{"compound": "tetragonal perovskite TiBaO3", "experiment": "electronic permittivity = 5.8 (from n squared), refractive index = 2.4 (perovskite), size of the birefringence = 0.07 (single crystal)", "method": "DFT-LDA", "mean electronic relative permittivity": 5.895, "long-wavelength refractive index (mean over directions)": 2.428, "birefringence (extraordinary less ordinary index)": -0.222}
{"compound": "ordered Mg0.5Zn0.5O", "space_group": "R-3m, rhombohedral", "system": "biaxially strained by +2% in the (0001) plane", "method": "DFT-LDA", "mean electronic relative permittivity": 4.257, "long-wavelength refractive index (mean over directions)": 2.063, "birefringence (extraordinary less ordinary index)": -0.032}
{"compound": "ordered In0.5Sc0.5N", "space_group": "P3m1, trigonal", "method": "DFT (PBE)", "mean electronic relative permittivity": 6.730, "long-wavelength refractive index (mean over directions)": 2.594}
{"compound": "Cs2SiF6", "space_group": "Fm-3m, cubic", "experiment": "refractive index = 1.39 (at 589.3 nm)", "method": "DFT (PBE)", "mean electronic relative permittivity": 1.962, "long-wavelength refractive index (mean over directions)": 1.401, "birefringence (extraordinary less ordinary index)": 0.000}
{"compound": "Sn2RbKO3", "space_group": "R-3m, rhombohedral", "method": "DFT-LDA", "remark": "doubtful", "mean electronic relative permittivity": 5.816}
{"compound": "B2 CsCl", "system": "biaxially strained by +0.75% in the (001) plane", "experiment": "unstrained CsCl (Pm-3m): electronic permittivity = 2.6 (table mostly at 300 K), refractive index = 1.6347 (at 670.78 nm)", "method": "DFT (PBEsol)", "mean electronic relative permittivity": 2.951, "long-wavelength refractive index (mean over directions)": 1.718, "birefringence (extraordinary less ordinary index)": -0.002}
{"compound": "SrSe", "space_group": "Fm-3m", "system": "on the lattice of CaSe", "experiment": "unstrained SrSe (rock-salt, Fm-3m): electronic permittivity = 4.8", "method": "DFT (PBEsol)", "mean electronic relative permittivity": 6.050, "long-wavelength refractive index (mean over directions)": 2.460, "birefringence (extraordinary less ordinary index)": 0.000}
{"compound": "zincblende GaN", "space_group": "F-43m, cubic", "system": "biaxially strained by -1.2% in the (001) plane", "experiment": "unstrained GaN (zinc blende, F-43m): electronic permittivity = 5.35 (single crystal, 300 K)", "method": "DFT (r2SCAN)", "mean electronic relative permittivity": 5.449}
{"compound": "Ca3AsI3", "space_group": "Pm-3m", "method": "DFT (PBEsol)", "remark": "doubtful", "mean electronic relative permittivity": 6.287, "long-wavelength refractive index (mean over directions)": 2.507}
{"compound": "LiCuFBr", "space_group": "R3m", "method": "DFT (PBE)", "remark": "doubtful", "mean electronic relative permittivity": 3.733}
{"compound": "ordered Cd0.5Hg0.5BrI", "space_group": "P-4m2, tetragonal", "system": "+3% biaxial strain in (001), no Poisson relaxation", "method": "PBE+D3(BJ)", "remark": "doubtful", "mean electronic relative permittivity": 4.762}
{"compound": "zinc-blende ZnSe", "space_group": "F-43m", "system": "-2% uniaxial strain along [111]", "experiment": "unstrained ZnSe (F-43m): electronic permittivity = 6.2, refractive index = 2.61 (at 600 nm)", "method": "DFT (PBEsol)", "remark": "doubtful", "mean electronic relative permittivity": 7.420, "long-wavelength refractive index (mean over directions)": 2.724}
{"compound": "NbVNa2O6", "space_group": "Fm-3m, cubic", "method": "DFT (PBEsol)", "remark": "doubtful", "mean electronic relative permittivity": 9.753, "long-wavelength refractive index (mean over directions)": 3.123}
{"compound": "BiCl3", "space_group": "Pm-3m, cubic", "method": "DFT (PBEsol)", "remark": "doubtful: the k-mesh, or the interpolation on it, may be too coarse", "mean electronic relative permittivity": 5.076, "long-wavelength refractive index (mean over directions)": 2.253}
{"compound": "rocksalt KF", "experiment": "electronic permittivity = 1.8 (rock-salt), refractive index = 1.352 (single crystal, at 589 nm, 298 K)", "method": "DFT-LDA", "mean electronic relative permittivity": 2.097, "long-wavelength refractive index (mean over directions)": 1.448, "birefringence (extraordinary less ordinary index)": 0.000}
{"compound": "ordered AlAs0.75Sb0.25", "space_group": "Cm, monoclinic", "system": "biaxially strained by +1.5% in the (010) plane", "method": "DFT (PBEsol)", "remark": "doubtful", "mean electronic relative permittivity": 10.56, "long-wavelength refractive index (mean over directions)": 3.249}
{"compound": "ordered Ge0.75Si0.25O2", "space_group": "R-3, rhombohedral", "system": "biaxially strained by +2.4% in the (0001) plane", "method": "DFT (PBEsol)", "remark": "doubtful", "mean electronic relative permittivity": 5.540, "long-wavelength refractive index (mean over directions)": 2.354}
{"compound": "β-Li3PO4", "space_group": "Pmn21, orthorhombic", "experiment": "refractive index = 1.55 (at 589 nm, least principal value, optical mineralogy)", "method": "PBEsol+D3(BJ)", "mean electronic relative permittivity": 2.572, "long-wavelength refractive index (mean over directions)": 1.604}
{"compound": "anatase-type ZrO2", "space_group": "I41/amd", "system": "-0.75% uniaxial strain along [001]", "experiment": "unstrained ZrO2 (baddeleyite, P21/c): size of the birefringence = 0.07 (single crystal, at 589 nm); unstrained ZrO2 (phase not stated): electronic permittivity = 4.8 (from refractive index squared), refractive index = 2.2 (mean index)", "method": "DFT (PBE)", "mean electronic relative permittivity": 4.420, "long-wavelength refractive index (mean over directions)": 2.102, "birefringence (extraordinary less ordinary index)": -0.048}
{"compound": "RbCl", "space_group": "Fm-3m, cubic", "system": "fixed KCl cell", "experiment": "unstrained RbCl (Fm-3m): electronic permittivity = 2.2 (low temperature); unstrained RbCl (rock-salt, Fm-3m): refractive index = 1.4903 (at 656 nm)", "method": "PBE+D3(BJ)", "mean electronic relative permittivity": 2.525, "long-wavelength refractive index (mean over directions)": 1.589, "birefringence (extraordinary less ordinary index)": 0.000}
{"compound": "rock-salt PbTe", "space_group": "Fm-3m", "system": "+2% biaxial strain in the (001) plane", "experiment": "PbTe (Fm-3m): electronic permittivity = 34.2 (5.6e+16 carriers per cm³, 300 K, p-type); unstrained PbTe (Fm-3m): refractive index = 5.64 (infrared)", "method": "DFT (PBEsol)", "remark": "doubtful", "mean electronic relative permittivity": 28.49, "long-wavelength refractive index (mean over directions)": 5.338}
{"compound": "RbF", "space_group": "Fm-3m, cubic", "experiment": "electronic permittivity = 1.93 (NaCl structure, 290 K), refractive index = 1.398 (at 589 nm)", "method": "DFT-LDA", "mean electronic relative permittivity": 2.229, "long-wavelength refractive index (mean over directions)": 1.493, "birefringence (extraordinary less ordinary index)": 0.000}
{"compound": "AlGaInP3", "space_group": "P3m1, trigonal", "method": "DFT (PBEsol)", "remark": "doubtful", "mean electronic relative permittivity": 10.05, "long-wavelength refractive index (mean over directions)": 3.170}
{"compound": "Cs2O", "space_group": "R-3m", "method": "DFT (PBE)", "remark": "doubtful", "mean electronic relative permittivity": 4.604, "long-wavelength refractive index (mean over directions)": 2.146}
{"compound": "wurtzite MgO", "space_group": "P63mc, hexagonal", "experiment": "MgO (Fm-3m): electronic permittivity = 2.95 (square of refractive index)", "method": "DFT (PBE)", "mean electronic relative permittivity": 3.016}
{"compound": "HfIn2MgO6", "space_group": "P-3m1, trigonal", "system": "uniaxially strained by +2.25% along [11-20], zero transverse strain", "method": "r2SCAN+D3(BJ)-ATM", "mean electronic relative permittivity": 4.362, "long-wavelength refractive index (mean over directions)": 2.089}
{"compound": "Hf3N4", "space_group": "I-43d, cubic", "method": "DFT (r2SCAN)", "mean electronic relative permittivity": 6.007, "long-wavelength refractive index (mean over directions)": 2.451, "birefringence (extraordinary less ordinary index)": 0.000}
{"compound": "ZnHg2Te3", "space_group": "C2, monoclinic", "system": "+0.5% uniaxial deformation along [100]", "method": "DFT (PBE)", "remark": "doubtful", "mean electronic relative permittivity": 13.27, "long-wavelength refractive index (mean over directions)": 3.643}
{"compound": "ordered TlIn0.5Ga0.5Se2", "space_group": "I-42m, tetragonal", "method": "DFT (PBE)", "remark": "doubtful", "mean electronic relative permittivity": 9.100, "long-wavelength refractive index (mean over directions)": 3.017}
{"compound": "tetragonal TiPbO3", "space_group": "P4mm, tetragonal", "system": "biaxially strained by +2% in the (001) plane", "experiment": "unstrained TiPbO3 (P4mm): electronic permittivity = 7 (300 K), refractive index = 2.6977 (at 589 nm)", "method": "DFT (PBEsol)", "mean electronic relative permittivity": 7.527, "long-wavelength refractive index (mean over directions)": 2.744}
{"compound": "BiK2SbTe4", "space_group": "C2/m, monoclinic", "method": "DFT (PBEsol)", "remark": "doubtful", "mean electronic relative permittivity": 12.56, "long-wavelength refractive index (mean over directions)": 3.544}
{"compound": "InGa3P4", "space_group": "P-4m2", "method": "DFT (PBEsol)", "remark": "doubtful", "mean electronic relative permittivity": 11.05, "long-wavelength refractive index (mean over directions)": 3.325}